In experiments on Sb2Se3 (Pnma), the highest zone-centre phonon is 213 cm⁻¹ (at 300 K, by Raman spectroscopy, on a single crystal).
Task: estimate the r2SCAN+D3(BJ) result for orthorhombic Sb2Se3 (Pnma, orthorhombic) (-2% biaxial strain in the (010) plane) (remark: without LO-TO splitting).
Answer: highest optical phonon frequency at Γ 229 cm-1

Q: What does DFT-HSE06 give for Cu2P (Fm-3m, cubic) (remark: without LO-TO splitting)?
A: The highest optical phonon frequency at Γ is 275 cm-1.

Task: estimate the r2SCAN+D3(BJ) result for ordered Bi2Te2Se0.5S0.5 (P2/m, monoclinic) (remark: without LO-TO splitting).
Answer: highest optical phonon frequency at Γ 184 cm-1

Task: estimate the PET-OMAD-S (machine-learned potential) result for Ni2PtAg3Bi6 (R-3, rhombohedral) (-0.5% biaxial strain in the (0001) plane) (remark: without LO-TO splitting).
Answer: highest optical phonon frequency at Γ 166 cm-1

Task: estimate the rVV10 result for PbGeS2Se2 (C2/m) (remark: without LO-TO splitting).
Answer: highest optical phonon frequency at Γ 194 cm-1

Task: estimate the PET-OMat-S (machine-learned potential) result for RuMoCN (Amm2, orthorhombic) (remark: without LO-TO splitting).
Answer: highest optical phonon frequency at Γ 668 cm-1

Task: estimate the DFT-HSE06 result for Ba2HfMnO6 (Fm-3m, cubic) (remark: not the ground state; without LO-TO splitting).
Answer: highest optical phonon frequency at Γ 769 cm-1

Q: What does SevenNet-0 (machine-learned potential) give for Y3Lu5O4 (C2, monoclinic) (remark: without LO-TO splitting)?
A: The highest optical phonon frequency at Γ is 362 cm-1.

Task: estimate the DFT-PBEsol result for Rb2CsNbO4 (I-42m, tetragonal) (remark: without LO-TO splitting).
Answer: highest optical phonon frequency at Γ 798 cm-1

Task: estimate the DFT-r2SCAN result for YPdZnGe2 (I-4m2, tetragonal) (remark: without LO-TO splitting).
Answer: highest optical phonon frequency at Γ 273 cm-1

Task: estimate the EAM (force field) result for Mg4PdAl (I422, tetragonal) (remark: without LO-TO splitting).
Answer: highest optical phonon frequency at Γ 327 cm-1

Q: What does DFT-HSE06 give for InAl5As3Sb3 (P3m1, trigonal) (remark: without LO-TO splitting)?
A: The highest optical phonon frequency at Γ is 375 cm-1.